Computed values

In the lab, WO3 (P21/c) shows a volume of 13.22 Å³/atom (diffraction). According to WC, WO3 [No. 204] has a volume per atom of 13.9 Å³/atom. According to LAK, NiCoSi4 [R-3m] (at 16 GPa) has a volume per atom of 11.9 Å³/atom. According to r2SCAN, SnGeSi6 [No. 160] has a volume per atom of 22.1 Å³/atom. According to EAM (force field), W7Ta [No. 10] has a volume per atom of 16.1 Å³/atom.